First-principles data

| compound | symmetry | case | observed | method | remark | result |
|---|---|---|---|---|---|---|
| C5H6N2O5 | P-1 | +2.4% biaxial strain in the (001) plane | - | optB86b-vdW | - | calculated VBM–CBM gap 2.55 eV |
| YPdAl5 | P4/mmm, #123 | - | - | HSE06 hybrid DFT | - | atomic volume 18.2 A^3/atom |
| Ag3SeO3F3 | R3, #146 | - | - | AM05 | - | calculated VBM–CBM gap 0.00 eV |
| AgAuAl2S4 | P2221 | - | - | TASK | - | electron effective mass m* 0.27 m0 |
| Hf2VSi2 | P4/mbm, #127 | - | - | r2SCAN meta-GGA | - | optical reflectance for 589 nm light 50.40 %; refractive index at 589 nm 3.279; refractive index at 193 nm 2.231; extinction coefficient k at 193 nm 2.295 |
| In7AlSb8 | Amm2, #38 | -2% uniaxial strain parallel to [010] | - | HSE06 hybrid DFT | - | calculated minimum direct band gap 0.472 eV; energy difference ΔE with respect to the unstrained lattice 2.935 meV per atom; stress along the uniaxial loading direction (positive for tension) -1.380 GPa |
| CdIn2SnAs3P | P1 | - | - | SOGGA11 | doubtful: it includes the strain energy of another functional's geometry | ΔE relative to the Cm ordered structure (67% unlike pairs) 8.670 meV per atom |
| Ba6Se4S | C2/m, #12 | - | - | DFT (PBEsol) | - | atomic volume 37.6 A^3/atom |
| Sb2InSn | P4/mmm, #123 | biaxially strained by -3% in the (001) plane | - | r2SCAN meta-GGA | doubtful: the k-mesh, or the interpolation on it, may be too coarse | density of states within about 0.2 eV of the Fermi energy 0.441 states/eV per atom; average Fermi velocity 9.878 10⁵ m/s |
| Co2CuIn | P4/mmm, #123 | - | - | MACE-MPA-0 (machine-learned potential) | doubtful: it relaxed to a cell whose proportions differ from the given one's by over 8% | lowest zone-centre optic mode frequency (negative when imaginary) 30.19 cm⁻¹ |
| Sc2Ti2O7 | Fd-3m, #227 | - | - | HSE06 hybrid DFT | - | calculated minimum direct band gap 4.074 eV |
| TaCo | Pm-3m, #221 | - | - | HSE06 hybrid DFT | not the ground state | magnetization M 0.96 μ_B/atom |
| GaAl4BP6 | Cm | +3% uniaxial strain along [010], other dimensions held | - | GW (G0W0@PBEsol) | - | calculated minimum direct band gap 1.787 eV |
| Nb4CrMoB4 | P4/m, #83 | - | - | OFR2 | - | density of states within about 0.2 eV of the Fermi energy 0.333 states/eV per atom |
| Ta5Ge2C3 | R-3m, #166 | - | - | DFT (PBEsol) | - | atomic volume 13.3 A^3/atom |
| Mn3Co2PtNi2 | Fmm2, #42 | biaxially strained by -2.4% in the (001) plane | - | r2SCAN meta-GGA | doubtful: it relaxed to a cell whose proportions differ from the given one's by over 8% | atomic volume 12.2 A^3/atom |
| Fe4CoPd2Ni | P4/mmm | - | - | r2SCAN meta-GGA | - | density of states within about 0.2 eV of the Fermi energy 0.687 states/eV per atom; spin polarization near the Fermi level -64.00 %; maximum site-projected spin moment 3.005 Bohr magnetons |
| Ni4V2Ge5 | Ibam, #72 | -1% uniaxial strain parallel to [100] | - | r2SCAN meta-GGA | - | lattice parameter a 6.912 Å; lattice parameter b 17.04 Å; c 5.067 Å; density 7.790 g/cm³; ⟨dNN⟩ 2.396 Å; shortest Ge–X distance (X in the first shell) 2.337 Å |
| CaTiF6 | Fm-3m, #225 | - | CaTiF6 (R-3m): volume = 16.99 Å³/atom (diffraction) | DFT (PBEsol) | - | atomic volume 17.4 A^3/atom |
| C5H8Cl8Ta2O5 | P2_1/c, #14 | - | - | DFT-LDA | - | calculated minimum direct band gap 2.747 eV |
| δ-Cr | - | - | Cr (Im-3m): refractive index = 3.2 (at 633 nm) | DFT (PBEsol) | - | optical reflectance for 589 nm light 66.28 %; refractive index at 589 nm 3.568; extinction coefficient k at 589 nm 4.633; refractive index at 193 nm 0.859; extinction coefficient k at 193 nm 2.545 |
| rutile TiO2 | P42/mnm | - | volume = 10.39 Å³/atom (300 K, diffraction) | PET-OMat-S (machine-learned potential) | - | atomic volume 10.7 A^3/atom |
| Au2BiScSe4 | Amm2, #38 | - | - | PET-OMAD-S (machine-learned potential) | - | E_form -0.42 eV per atom |
| AsS | P63mc | - | AsS (P21/c): volume = 25.03 Å³/atom (293 K, diffraction) | rev-vdW-DF2 | - | atomic volume 24.4 A^3/atom |